Q: What does B3LYP give for Sb substituting for Te in Mg2TeCl2 (R-3m) (14.3% Sb)?
A: The theoretical largest energy gap near the Fermi level is 1.442 eV and the theoretical gap between the highest occupied and lowest unoccupied levels is 0.000 eV.

Task: estimate the HSE result for monoclinic WO3 (P2_1/c).
Answer: theoretical largest energy gap near the Fermi level 2.920 eV and theoretical gap between the highest occupied and lowest unoccupied levels 2.920 eV
When it is measured, the band gap is 2.68 eV (bulk).

Task: estimate the r2SCAN50 result for Y on the Ba site in Ba1 Hf1 O6 Ti2 (Pmn2_1) (1 in 4).
Answer: theoretical largest energy gap near the Fermi level 3.226 eV, total magnetic moment per cell 9 Bohr magnetons and largest single-site spin moment (m_max) 1.001 Bohr magnetons

Q: What does HSE give for Co substituting for B in BN (F-43m) (12.5% Co) (remark: doubtful)?
A: The theoretical largest energy gap near the Fermi level is 1.758 eV.
Experiment gives undoped BN (zincblende, F-43m) a band gap of 6.3 eV (single crystal, indirect, band edge emission).

Q: What does HSE give for Se on the S site in Ba1 Pd1 S2 (Cmcm) (1 in 16)?
A: The theoretical largest energy gap near the Fermi level is 1.327 eV and the theoretical gap between the highest occupied and lowest unoccupied levels is 1.327 eV.

Q: What does HISS give for Na substituting for Ca in a sheet of CaTlBr3 (1 in 6)?
A: The theoretical largest energy gap near the Fermi level is 3.277 eV, the theoretical gap between the highest occupied and lowest unoccupied levels is 1.149 eV, the total magnetic moment per cell is 1 Bohr magnetons and the largest single-site spin moment (m_max) is 0.299 Bohr magnetons.

Task: estimate the GGA-PBEsol result for Pd substituting for Nb in ferroelectric LiNbO3 (R3c) (1 in 8).
Answer: theoretical largest energy gap near the Fermi level 1.333 eV and theoretical gap between the highest occupied and lowest unoccupied levels 0.000 eV
In the lab, undoped LiNbO3 (R3c) shows an optical gap of 3.78 eV.

Task: estimate the HSE result for a neutral In vacancy (site 1 of 3) in ScIn6GaN8 (C2/m) (32-atom cell).
Answer: theoretical largest energy gap near the Fermi level 1.316 eV and theoretical gap between the highest occupied and lowest unoccupied levels 0.000 eV

Q: What does r2SCAN+D3(BJ)-ATM give for P on the Sn site (site 1 of 2) in Cs1 Mg1 Rb1 Sn1 (Amm2) (1 in 8)?
A: The theoretical largest energy gap near the Fermi level is 0.339 eV and the theoretical gap between the highest occupied and lowest unoccupied levels is 0.000 eV.

Q: What does HSE give for N substituting for O (site 2 of 5) in LuScHfO5 (Cmc21) (1 in 20)?
A: The theoretical largest energy gap near the Fermi level is 3.571 eV, the theoretical gap between the highest occupied and lowest unoccupied levels is 2.004 eV, the total magnetic moment per cell is 1 Bohr magnetons and the largest single-site spin moment (m_max) is 0.684 Bohr magnetons.

Q: What does DD-RSH-CAM give for the neutral S vacancy (next to 1 Mg and 3 Zn) in Mg1 S3 Zn2 (P31m) (36-atom cell)?
A: The theoretical largest energy gap near the Fermi level is 3.576 eV and the theoretical gap between the highest occupied and lowest unoccupied levels is 3.576 eV.

Q: What does LC-ωPBE give for wolframite-type ScNbO4 (P2/c)?
A: The theoretical largest energy gap near the Fermi level is 10.82 eV and the theoretical gap between the highest occupied and lowest unoccupied levels is 10.82 eV.
In experiments on it, the band gap is 4.8 eV (monoclinic wolframite-type, powder, UV-vis diffuse reflectance).